Calculated properties

According to HSEsol, stannite SnZnAg2Te4 has a theoretical Eg (direct) of 0.272 eV.
At the PW91 level, NiAsO3 [R3c] (remark: not the ground state) shows a total magnetic moment per atom of 0.36 μB/atom.
Measurements on HfO2 (phase not stated) find a formation enthalpy of -271.1 kcal/mol (298 K). At the r2SCAN meta-GGA level, rutile HfO2 [P42/mnm] (remark: doubtful: it includes the strain energy of another functional's geometry) shows a ΔHf of -3.89 eV/atom.
When unstrained TiBaO3 (Amm2) is measured, the volume is 12.85 Å³/atom (diffraction). According to revPBE, TiBaO3 [Amm2] (ε_biax = +2.4% in the (100) plane) has a cell volume per atom of 14.3 A^3/atom.
At the GGA-PBE level, NiCuAl2 [P4/mmm] (-2% biaxial strain in the (001) plane) (remark: without LO-TO splitting) shows a maximum zone-center phonon frequency (no LO-TO splitting) of 331 1/cm.
According to GGA-PBE, Sn2SbVO6 [Pmm2] has a N(E) within ~0.2 eV of EF of 0.239 states/eV per atom, a spin polarization around the Fermi energy of 75.33 % and a largest local magnetic moment (spin contribution) of 0.817 μ_B.
According to HSE06@PBE, GeZrO4 [Pmn21] has a theoretical Eg (direct) of 3.813 eV.
At the PET-OMat-S (machine-learned potential) level, W2TeO9 [Cmmm] (uniaxial [100] strain of -1.2%) shows a total energy per atom referenced to zero strain of 2.419 meV atom⁻¹ and an applied uniaxial stress (σ > 0 for tension) of -4.227 GPa.
According to GGA-PBEsol, Cd5S3Se2 [R3m] (-1.5% biaxial strain in the (11-20) plane, other dimensions held) has a harmonic average of the effective mass of holes over crystal directions of 0.235 m₀ and a mean in-plane normal stress in the tension-positive convention of -2.009 GPa.
According to GGA-PBE, Nb3Fe3Ga2C2 [P-4m2] (on the lattice of Cr3Fe3Ga2C2) has a N(E) within ~0.2 eV of EF of 0.728 states/eV per atom.
According to optB88-vdW, GaAlMn6C2 [Fm-3m] (AFM, alternating (111) planes) has a N(E) within ~0.2 eV of EF of 0.839 states/eV per atom and a largest local magnetic moment (spin contribution) of 1.591 μ_B.
At the GGA-PBE level, Al2GaInSe6 [R3] (remark: doubtful) shows a N(E) within ~0.2 eV of EF of 0.012 states/eV per atom.
At the GGA-PBE level, a 2D slab of As2STe2 (keeping the Sb2STe2 lattice) shows a mean distance to the closest neighbouring atom of 2.816 angstrom, a thickness between the outermost atoms of 6.327 angstrom and a d_avg (As site to first-shell neighbours) of 2.852 angstrom.
According to BLYP, a 2D slab of PtSnS4 (+2% uniaxial strain along the shortest lattice vector) (remark: doubtful) has a harmonic average of the effective mass of holes over crystal directions of 0.571 m₀.
At the revTPSS level, CoPdO2 delafossite (remark: doubtful) shows a N(E) within ~0.2 eV of EF of 0.130 states/eV per atom.
Measurements on unstrained FeNi3 (Pm-3m) find an ordered moment of 3 μB (for Fe, ordered alloy, approximate value, neutron scattering). According to GGA-PBEsol, FeNi3 [R-3m] (uniaxial [11-20] strain of +2%) has a N(E) within ~0.2 eV of EF of 1.227 states/eV per atom, a mean Fermi speed of 2.643 10⁵ m/s, a spin polarization around the Fermi energy of -65.76 %, a largest local magnetic moment (spin contribution) of 2.404 μ_B, a total energy per atom referenced to zero strain of 3.003 meV atom⁻¹ and an applied uniaxial stress (σ > 0 for tension) of 4.359 GPa.
According to vdW-DF-cx, Sn4ZrSe9Te [P3m1] (remark: doubtful: it includes the strain energy of another functional's geometry) has a ΔHf of -0.56 eV/atom.
Experimentally, TiO2 (phase not stated) has a band gap of 3.2 eV. At the HSE06 hybrid DFT level, TiO2 [P3221] shows a theoretical energy band gap of 5.11 eV.
At the GGA-PBEsol level, AlGa2P3 [P3m1] shows a bulk modulus B of 85 GPa.
Experiment gives unstrained Ag2S (P21/c) a band gap of 0.9 eV (300 K). At the GGA-PBEsol level, Ag2S [Cmcm] (uniaxial [100] strain of +1.5%) shows a theoretical Eg (direct) of 0.970 eV.
According to GGA-PBE, AlGaAsSb [P3m1] (uniaxial [0001] strain of -1.6%) has a strain averaged over the two transverse directions of 0.287 %.
Measurements on SnAu (P63/mmc) find a volume of 22.35 Å³/atom (diffraction). At the PET-MAD-S 1.6 (machine-learned potential) level, yuanjiangite (SnAu) shows a cell volume per atom of 23.0 A^3/atom.
At the PBE+U level, MnCrO3F2 [Cmcm] shows a ΔHf of -2.07 eV/atom.
Measurements on ZnSiO3 (phase not stated) find a formation enthalpy of -294.6 kcal/mol, or -2.555 eV/atom (298 K). At the revTPSS level, ZnSiO3 [C2/m] (remark: doubtful: it includes the strain energy of another functional's geometry) shows a ΔHf of -2.06 eV/atom.
At the r2SCAN meta-GGA level, Sn4Ge4SeTe7 [Cm] (-1.5% biaxial strain in the (100) plane) shows a lattice constant a of 30.73 angstrom, a lattice constant b of 4.243 angstrom, a c of 7.392 angstrom, a density ρ of 6.005 g/cm^3, a mean distance to the closest neighbouring atom of 2.819 angstrom and a d_min(Se–first shell) of 2.574 angstrom.
At the SevenNet-0 (machine-learned potential) level, WP [P-6m2] (remark: without LO-TO splitting) shows a maximum zone-center phonon frequency (no LO-TO splitting) of 241 1/cm.
At the r2SCAN meta-GGA level, PdAg2H4 [I4/mmm] (remark: doubtful: it includes the strain energy of another functional's geometry) shows a ΔHf of 0.17 eV/atom.
According to r²SCAN+D3(BJ), SiS2-type BeBr2 (uniaxial [001] strain of -1.5%) has a theoretical energy band gap of 5.92 eV.
According to revPBE+D3(BJ), LiF2H [R-3m] (ε_biax = -2% in the (0001) plane) has a cell volume per atom of 8.5 A^3/atom.
According to GGA-PBEsol, SnSi2O6 [C2] has a cell volume per atom of 14.1 A^3/atom.
According to DFT-LDA, SnMg2SiN4 [I-4] has an electron band mass of 0.28 m₀.
According to PET-MAD-S 1.6 (machine-learned potential), HgCd2Se3 [P3m1] has a bulk modulus B of 48 GPa.